Computed values

According to r²SCAN, A15 Ti3Pt (under 1.5 GPa) (remark: without LO-TO splitting) has a highest Γ-point phonon frequency of 312 1/cm. According to PBEsol, ordered CdS0.5Te0.5 in Pmn2_1 (under 2 GPa) (remark: without LO-TO splitting) has a highest Γ-point phonon frequency of 284 1/cm. According to PBEsol, Cd4SSeTe2 in I-42m (remark: without LO-TO splitting) has a highest Γ-point phonon frequency of 249 1/cm. At the r²SCAN level, alpha-quartz germanium(IV) oxide in P3_121 (remark: without LO-TO splitting) shows a highest Γ-point phonon frequency of 944 1/cm. Experiment gives it a highest zone-centre phonon of 960 cm⁻¹ (Raman). According to r²SCAN, WIn2SbO8 in Cmmm (remark: without LO-TO splitting) has a highest Γ-point phonon frequency of 809 1/cm. At the r²SCAN level, Sn2GeSe3 in P3m1 (ε_biax = +1.6% in the (11-20) plane) (remark: without LO-TO splitting) shows a highest Γ-point phonon frequency of 186 1/cm. According to PET-OMAD-S (machine-learned potential), SnZn4Te2Se3 in Cm (remark: without LO-TO splitting) has a highest Γ-point phonon frequency of 226 1/cm. According to MACE-MPA-0 (machine-learned potential), Ti3Cu4Sn2 in P-62m (remark: without LO-TO splitting) has a highest Γ-point phonon frequency of 234 1/cm.